Simulation summary

Ca₃Ni₄Ga₄ [I4̄3m] by GGA-PBE => net magnetic moment 0.00 μB per atom
SbVO3F [P21/c] by r2SCAN meta-GGA => net magnetic moment 0.17 μB per atom
NbMoCo₆ [P6̄m2], under uniaxial strain of -3.6% in the [112̄0] direction by GGA-PBE => net magnetic moment 0.24 μB per atom
CrWN₂ [P6̄m2] by GGA-PBEsol => net magnetic moment 0.18 μB per atom
Co₄CrSbO₈ [C2/m] by PBE+U => net magnetic moment 0.21 μB per atom
PbSrRu₂O₆ [Imm2], with the lattice vectors of BaSrRu₂O₆ by GGA-PBEsol => net magnetic moment 0.33 μB per atom
Sc₂CrFeO₆ [R3] by RPBE => net magnetic moment 0.20 μB per atom
Co₃Ni₂Ag [P3̄m1], with the lattice vectors of Co₃Ni₂Cu by rev-vdW-DF2 => net magnetic moment 0.98 μB per atom
Cs₂CuF₄ [I4/mmm] by LAK => net magnetic moment 0.14 μB per atom
MgCuMn₄O₈ [F4̄3m] by MS2 => net magnetic moment 0.64 μB per atom
Y₃TiO₆ [P6̄2m], -1% (0001) biaxial strain by r2SCAN meta-GGA => net magnetic moment 0.09 μB per atom
FeGaO3 [R32] by PBEsol0 => net magnetic moment 0.00 μB per atom [measured: FeGaO3 (orthorhombic Pc2_1n, Pna21): saturation moment per atom 0.09 μB (ceramic, 5 K, vibrating sample magnetometry)]
VSn3S7Se [P3m1], -2% biaxial strain in the (0001) plane by r2SCAN meta-GGA => net magnetic moment 0.09 μB per atom
W3ReS8 [P-6m2], at 0.5 GPa by SCAN => net magnetic moment 0.06 μB per atom
Fe₃Co₃Ni₄ [P4mm], under uniaxial strain of +2% in the [001] direction by GGA-PBE => net magnetic moment 1.55 μB per atom [measured: unstrained Fe3Co3Ni4 (alloy, Fm-3m): saturation moment per atom 1.459 μB (saturation magnetisation from 60-300 K extrapolated to 0 K)]
FeMn₂CSn [P4/mmm] by r2SCAN meta-GGA => net magnetic moment 1.84 μB per atom
W2MoCo20C6 [Fm-3m] by GGA-PBE => net magnetic moment 0.35 μB per atom
Ba₃CoV₂O₉ [P3̄m1] by r2SCAN meta-GGA => net magnetic moment 0.20 μB per atom
Fe₂CoNiB₂ [Fmm2] by GGA-PBE => net magnetic moment 0.68 μB per atom
Ba3Sr2V4O15 [P-3m1] by PBE+U => net magnetic moment 0.00 μB per atom
MoV₃O₈ [C2/m] by TPSS => net magnetic moment 0.41 μB per atom
MnFe₂Co [Immm] by r2SCAN meta-GGA => net magnetic moment 2.40 μB per atom
LiMn₂S₄ [Fd3̄m] by GGA-PBE => net magnetic moment 0.72 μB per atom
MnFe₂Pt [Pmm2], under uniaxial strain of +1.5% in the [010] direction by revTPSS => net magnetic moment 2.38 μB per atom
KNiZn3F9 [P-6c2] by r2SCAN meta-GGA => net magnetic moment 0.14 μB per atom
V₃ReS₄Se₄ [P6̄m2] by DFT-LDA => net magnetic moment 0.17 μB per atom
zinc-blende NiO by GGA-PBE => net magnetic moment 0.91 μB per atom
Fe3Ag3Ga2 [Pmmm], +3.38% shear strain between [010] and [001] by GGA-PBE => net magnetic moment 0.90 μB per atom
FePdB [Ima2] by r2SCAN meta-GGA => net magnetic moment 0.91 μB per atom
TiVO₄ [P4̄2₁m], ε = -3% along [001], all other strain components zero by WC => net magnetic moment 0.16 μB per atom
IrMoO₄ [Cmmm] by DFT-LDA (remark: not the ground state) => net magnetic moment 0.00 μB per atom
Ge2VSbS5 [P3m1] by DFT-LDA => net magnetic moment 0.22 μB per atom